Calculated properties

When Pb2SnSe3 [P-3m1, #164] (pressure: 4 GPa) is calculated with PW91 (remark: without LO-TO splitting), the ω_max(Γ) is 164 1/cm.
When Rb4Mg3MnF12 [R-3m, #166] is calculated with r2SCAN, the magnetic moment is 0.25 μ_B/atom.
We ran PBE+D3(BJ) on HfSSe [P3m1] and found that its a-axis length is 3.655 angstrom, its c lattice constant is 5.926 angstrom, its theoretical density is 7.011 g/cm3, its mean nearest-neighbour (NN) spacing is 2.579 angstrom, its shortest bond length from Hf to its first coordination sphere is 2.534 angstrom and its distance from Hf to its farthest first-shell neighbor is 2.668 angstrom.
When CoPdPt [I4mm] is calculated with MACE-MPA-0 (machine-learned potential), the bulk elastic modulus is 209 GPa.
When TiMoN2 [P-3m1, #164] (pressure: 15 GPa) is calculated with PBE, the DOS near EF (about ±0.2 eV) is 0.247 states/eV per atom.
When NaLaHf2O6 [I-42m, #121] (pressure: 4 GPa) is calculated with PET-OMAD-S (machine-learned potential), the volume per atom is 12.9 Å³ per atom.
When GeSiAs2Cl2 [C2] (+1.5% biaxial strain in the (001) plane) is calculated with PBE+D3(BJ), the volume per atom is 29.7 Å³ per atom.
We ran AM05 on CuNiRh2F12 [P-1] and found that its magnetic moment is 0.31 μ_B/atom.
When CoPtNi2 [Pmm2, #25] is calculated with SevenNet-0 (machine-learned potential), the volume per atom is 12.2 Å³ per atom.
We ran PBE+D3(BJ) on In3GaSe4 [P3m1] (+3.6% shear strain between [1-100] and [0001]) and found that its strain-induced change in total energy is 0.921 meV per atom and its shear stress τ is 0.271 GPa.
When NaLiMg2Pd2H6 [P-3m1, #164] is calculated with PBE+SOC, the formation energy per atom is -0.22 eV/atom.
When SrRuO3 [I4/mcm] (-0.5% biaxial strain in the (001) plane) is calculated with MACE-MPA-0 (machine-learned potential), the strain-induced change in total energy is 0.334 meV per atom and the average in-plane stress (tensile positive) is -0.863 GPa.
When TiBiSc2O6 [R3, #146] is calculated with PBE, the calculated Eg is 0.17 eV.
When HfTiCl8 [P2, #3] (+3% uniaxial deformation along [001], cell otherwise fixed) is calculated with PBE+D3(BJ), the calculated Eg is 2.38 eV.
Experiment gives unstrained AlP (phase not stated) a band gap of 2.45 eV (approximate). We ran HSE06@PBE on wurtzite AlP [P63mc] (+3% uniaxial strain along [1-100], other dimensions held) and found that its calculated Eg is 2.48 eV.
When alpha-gallium arsenate (under uniaxial strain of -2.4% in the [11-20] direction) is calculated with HSE06@PBE, the calculated Eg is 5.13 eV.
We ran PBE on scandium aluminate [R3c, #161] and found that its calculated direct band gap is 4.757 eV.
Measurements on LaCuOTe (P4/nmm) find a band gap of 2.4 eV (indirect). When lanthanum copper oxytelluride [P4/nmm, #129] is calculated with HSE06, the calculated Eg is 2.26 eV.
When Cd4Sb2O [I4/mmm] is calculated with SevenNet-l3i5 (machine-learned potential) (remark: doubtful: it relaxed to a cell whose proportions differ from the given one's by over 8%), the formation energy per atom is -0.19 eV/atom.
Experimentally, SiO2 (amorphous, fused silica) has a band gap of 9.0 eV (298 K). When alpha-cristobalite SiO2 [P41212] is calculated with HSE06@PBE, the calculated Eg is 7.33 eV.
When beta-NiGa is calculated with PBE (remark: without LO-TO splitting), the ω_max(Γ) is 197 1/cm.
When RuVO4 [Cmmm, #65] is calculated with PBE, the DOS near EF (about ±0.2 eV) is 0.632 states/eV per atom.
We ran LDA on TaNbVN3 [P3m1, #156] (under uniaxial strain of +1.5% in the [0001] direction) and found that its strain-induced change in total energy is 5.183 meV per atom and its axial stress under uniaxial loading (tensile positive) is 11.96 GPa.
When TaVSi4 [P6222, #180] is calculated with LDA, the theoretical density is 7.210 g/cm3, the mean nearest-neighbour (NN) spacing is 2.509 angstrom, the a-axis length is 4.628 angstrom and the c lattice constant is 12.82 angstrom.
In the lab, ZnS (F-43m) shows a band gap of 3.54 eV (β, 300 K). We ran HSE06@PBE on sphalerite (zinc sulphide) and found that its calculated Eg is 3.40 eV.
Experimentally, Ni (Fm-3m) has a bulk modulus of 177.3 GPa (293 K, unmagnetised, soft). We ran PBEsol on Ni [Fm-3m] and found that its bulk elastic modulus is 227 GPa.
When LiCdPdSn [F-43m, #216] is calculated with LDA, the DOS near EF (about ±0.2 eV) is 0.244 states/eV per atom and the average vF is 10.39 10⁵ m/s.
We ran SevenNet-l3i5 (machine-learned potential) on SnGeSi [C2/m] (+1% biaxial strain in the (001) plane, other dimensions held) and found that its strain-induced change in total energy is 2.200 meV per atom and its average in-plane stress (tensile positive) is 1.339 GPa.
We ran PET-OMat-S (machine-learned potential) on Fe5Co3Ni2 [P4/mmm, #123] and found that its volume per atom is 11.5 Å³ per atom.
We ran rVV10 on Ga2CCl2 [P-3m1, #164] and found that its bulk elastic modulus is 48 GPa.
In the lab, unstrained GaSb (zinc blende, F-43m) shows a highest zone-centre phonon of 225.6 cm⁻¹ (Raman scattering). We ran LDA on zinc-blende gallium antimonide [F-43m, #216] (under uniaxial strain of +1.5% in the [111] direction) (remark: without LO-TO splitting) and found that its ω_max(Γ) is 226 1/cm.
When cubic perovskite lanthanum gallate (pressure: 4 GPa) is calculated with MACE-MPA-0 (machine-learned potential) (remark: without LO-TO splitting), the ω_max(Γ) is 637 1/cm.